Within a Pourbaix diagram (r2SCAN, with tabulated energies of ions and oxides), zircon-type terbium vanadate (pH: 7) is found to have a driving force to decompose in water at pH 7 and 1.23 V of 0.00 eV per atom, a share of its atoms other than O and H that dissolve or leave as gas at pH 7 and 1.23 V of 0.00 % and a volume of the solids with oxygen that it turns into at pH 7 and 1.23 V, over its own of 0.0.